Simulation summary

SiC$_2$N$_4$ [P$\bar{4}$]; r2SCAN, of the electrons alone; optical birefringence 0.319; refractive index n 1.609
Be$_2$Na$_2$O$_3$ [C2/m], temperature: 300; Boltzmann equation in PET-MAD, on a structure that the potential relaxed and DFT didn't; coherence fraction κ$_C$/κ$_L$ at 300 K (MLIP, BTE) 4 %; four-phonon scattering rate normalized to the total rate for heat-carrying phonons at 300 K (BTE with MLP force constants) 10 %; MFP below which phonons contribute 50% of κ$_{lat}$ at 300 K (ML potential, BTE) 9.3 nm
Ti$_2$YO$_5$F [Pmc2$_1$]; HSE06; calculated band gap E$_g$ 4.62 eV
WO2Cl2 [Pmc21]; r2SCAN+rVV10; formation energy from the elements -1.80 eV atom⁻¹ [measured: WO2Cl2 (phase not stated): formation enthalpy -187.2 kcal/mol]
GaInSbSe$_2$ [R$\bar{3}$m]; r2SCAN+rVV10; average volume per atom 28.8 A^3/atom
cubic double perovskite NbYBa$_2$O$_6$; HSE06; calculated band gap E$_g$ 4.50 eV [measured: band gap 3.8 eV (powder, diffuse reflectance)]
InPt$_3$H [Pm$\bar{3}$m]; r²SCAN; minimum plasma frequency over all directions 1.68 eV; largest plasma energy ħω_p along any direction 1.68 eV; RMS Fermi velocity v$_F$,rms 2.82 10⁵ m/s; ρλ figure of merit 57.2 10⁻¹⁶ Ω m²; ρ × λ (best axis) 57.2 10⁻¹⁶ Ω m²; resistivity × electron MFP, worst axis 57.2 10⁻¹⁶ Ω m²
SnLiN [R$\bar{3}$m]; r2SCAN+rVV10; density 5.18 g cm⁻³; decomposition energy (negative if stable) 114 meV per atom; energy of cohesion 3.54 eV atom⁻¹
Cd$_2$Lu [P6/mmm]; PBEsol with the coupling to phonons; Sommerfeld constant γ 5.76 mJ/(mol K²)
Ga$_5$Pr$_3$O$_{12}$ [Pmc2$_1$]; r²SCAN; formation energy from the elements -2.62 eV atom⁻¹
Li$_2$Mg$_2$O$_5$ [P$\bar{3}$m1]; HSE06; calculated band gap E$_g$ 4.13 eV
ScAc$_3$O$_6$ [P2$_1$/c]; r²SCAN; low-frequency dielectric constant 36.8
ZnSe; r²SCAN; density 5.27 g cm⁻³; decomposition energy (negative if stable) -527 meV per atom; energy of cohesion 2.85 eV atom⁻¹ [measured: density 5.3 g/cm³ (cubic), cohesive energy 119.2 kcal/mol (atomization energy per formula unit)]
In$_3$Ca [Pm$\bar{3}$m]; r²SCAN; average volume per atom 25.7 A^3/atom
Sn$_2$MgCaSr$_2$ [P4$_2$/nmc]; r2SCAN+rVV10; formation energy from the elements -0.73 eV atom⁻¹
rock-salt CsCl [Fm-3m], (100) surface; r2SCAN+rVV10; IP 6.08 eV [measured: CsCl (Pm-3m): ionisation energy 7.71 eV (photoelectric threshold)]